First-principles data

When Ba2AuBi (#225) is calculated with PET-OMAD-S (machine-learned potential), the G_VRH is 14.85 GPa, the Hill-averaged Young's modulus is 38.66 GPa, the elastic stiffness coefficient c11 is 61.77 GPa, the elastic stiffness coefficient c12 is 17.89 GPa, the elastic stiffness coefficient c44 is 11.38 GPa and the Hill-averaged Poisson ratio is 0.302.
We ran PET-OMAD-S (machine-learned potential) on ordered In0.8Ga0.2As0.8Sb0.2 (#119) (-0.75% biaxial strain in the (001) plane) (remark: without LO-TO splitting) and found that its highest phonon wavenumber at q = 0 (without LO–TO splitting) is 234 cm⁻¹.
When Nb2TiC3 (#71) is calculated with DFT-r2SCAN, the bulk resistivity at room temperature is 20.3 micro-ohm cm.
When 3R-silver indium oxide (+1.2% uniaxial strain along [1-100]) is calculated with HSEsol, the lowest q = 0 optical phonon frequency ν_opt (minus sign if imaginary) is 84.64 cm⁻¹.
We ran DFT-PBEsol on TiNi5 (#65) (-3% uniaxial strain along [001]) and found that its V/N is 10.9 Å³/atom.
We ran DFT-HSE06 on YIr (#194) (remark: doubtful: it relaxed to a cell whose proportions differ from the given one's by over 8%) and found that its density of states N(E) averaged over approximately EF ± 0.2 eV is 0.459 states/eV per atom and its average Fermi velocity is 3.578 10⁵ m/s.
When SrMgZn2 (#166) is calculated with DFT-PBEsol, the bulk resistivity at room temperature is 19.6 micro-ohm cm.
We ran rSCAN on C54 TiSi2 (Fddd) (-1.2% uniaxial strain along [100]) and found that its density of states N(E) averaged over approximately EF ± 0.2 eV is 0.349 states/eV per atom.
When HfTi2O6 (#8) is calculated with DFT-r2SCAN (remark: doubtful), the me* is 1.78 mₑ.
When ilmenite-type calcium stannate is calculated with DFT-PBEsol, the V/N is 13.4 Å³/atom. As measured, it has a volume of 13.29 Å³/atom (diffraction).
We ran PET-OMAD-S (machine-learned potential) on W2IrPt (#123) and found that its heat of formation is -0.25 eV atom⁻¹.
When ordered Ge0.25Si0.75O2 (#47) is calculated with rev-vdW-DF2 (remark: doubtful: it includes the strain energy of another functional's geometry), the heat of formation is -2.57 eV atom⁻¹.